First-principles data

1. hexagonal perovskite Ta4Ba5O15: optB86b-vdW formation enthalpy -3.25 eV atom⁻¹
2. PbHfO3 (space group Pbam): DFT (LDA) formation enthalpy -2.82 eV atom⁻¹
3. Heusler InTiPd2: PET-OMat (a learned potential that was trained on PBE), at its own relaxed structure and not DFT's formation enthalpy -0.57 eV atom⁻¹
4. bytízite (Cu3SbSe3): DFT-r2SCAN formation enthalpy -0.18 eV atom⁻¹; vs experiment: formation enthalpy -164 kJ/mol (298 K, EMF)
5. pyrite-type SiP2 (space group Pa-3, no. 205): r2SCAN+D4 formation enthalpy -0.18 eV atom⁻¹
6. full-Heusler GaTiCo2: HSE06+D3 formation enthalpy -0.61 eV atom⁻¹; vs experiment: formation enthalpy -0.562 eV per atom (give or take 0.027, at 298 K, by direct synthesis calorimetry)
7. rock-salt YbSe (space group Fm-3m): rev-vdW-DF2 formation enthalpy -1.99 eV atom⁻¹; vs experiment: formation enthalpy -443.9 kJ/mol (298 K, mean of second and third law, EuSe thermal functions used, Knudsen weight loss)
8. AlB2-type TaB2 (space group P6/mmm, no. 191): DFT-HSE06 formation enthalpy -0.72 eV atom⁻¹; vs experiment: formation enthalpy -209.3 kJ/mol (298 K)
9. Ba4B11O20F (space group Cmc21, no. 36): DFT-PBE formation enthalpy -2.70 eV atom⁻¹
10. GaSm4SbS9 (space group Aea2, no. 41): vdW-DF3-opt2 formation enthalpy -1.66 eV atom⁻¹
11. NiTa2O6 (space group P42/mnm): BLYP formation enthalpy -2.52 eV atom⁻¹
12. Al2MgO4 spinel (space group Fd-3m, no. 227): DFT-PBEsol formation enthalpy -3.05 eV atom⁻¹; vs experiment: formation enthalpy -2310.4 kJ/mol (298 K)
13. In4Ba5Te4S7 (space group Imm2, no. 44): LAK formation enthalpy -1.57 eV atom⁻¹
14. GaGd4SbS9 (space group Aea2, no. 41): DFT-PBEsol formation enthalpy -1.61 eV atom⁻¹
15. akimotoite (MgSiO3) (space group R-3, no. 148): revPBE+D3 formation enthalpy -2.75 eV atom⁻¹; vs experiment: formation enthalpy -1509 kJ/mol (akimotoite, 298 K)
16. Ag2GeS3 (space group Cmc21, no. 36): rev-vdW-DF2 formation enthalpy -0.23 eV atom⁻¹; vs experiment: formation enthalpy -198 kJ/mol (298 K, EMF)
17. tetragonal Na3PS4: r2SCAN+D4 formation enthalpy -1.06 eV atom⁻¹
18. tetragonal Fe2B (space group I4/mcm): revTPSS formation enthalpy -0.36 eV atom⁻¹; vs experiment: formation enthalpy -66.9 kJ/mol, or -0.231 eV per atom (at 298 K)
19. Hg6Cs2S7 (space group P42nm, no. 102): SCAN formation enthalpy -0.51 eV atom⁻¹
20. InAgCs2Cl6 double perovskite: revPBE+D3 formation enthalpy -1.53 eV atom⁻¹
21. TaTlS3 (space group Pnma, no. 62): HSE06+D3 formation enthalpy -0.89 eV atom⁻¹
22. half-Heusler HfCoSb (space group F-43m): DFT (LDA) formation enthalpy -0.80 eV atom⁻¹
23. B1 RbCl: r2SCAN+D4 formation enthalpy -2.25 eV atom⁻¹; vs experiment: formation enthalpy -2.231 eV/atom (298 K)
24. NdTe2 (space group P4/nmm): vdW-DF2 formation enthalpy -1.22 eV atom⁻¹